DFT results

## NiMn (P4/mmm), -0.75% uniaxial strain parallel to [001]
PBEsol results
cell volume per atom: 11 Å³ per atom
observed: unstrained NiMn (P4/mmm): volume 11.89 Å³/atom (diffraction)

## BAs (boron monoarsenide) (P-6m2)
r2SCAN+rVV10 results
cell volume per atom: 19 Å³ per atom
observed: BAs (F-43m): volume 13.63 Å³/atom (diffraction)

## K2NiF4-type SRO214
r2SCAN results
remark: doubtful: it includes the strain energy of another functional's geometry
formation enthalpy: -2.3 eV atom⁻¹

## L21 LuCu2In, P = 5 GPa
PBE results
lowest q = 0 optical phonon frequency ν_opt (minus sign if imaginary): 126.7 1/cm

## Pr2MnN2Cl2 (I4/mmm)
MACE-MPA-0 (machine-learned potential) results
cell volume per atom: 18 Å³ per atom

## Nb2WMoSe8 (Pmm2), -1.5% uniaxial strain along [001]
PBE+D3(BJ) results
cell volume per atom: 20 Å³ per atom

## Si4CGe3 (Amm2), +1.5% uniaxial strain parallel to [100]
PBE results
N(E) within ~0.2 eV of E_F: 0.123 states/eV per atom

## Li2TaNbO6 (R3), -0.75% uniaxial strain along [0001]
PBEsol results
theoretical lowest direct bandgap: 3.537 eV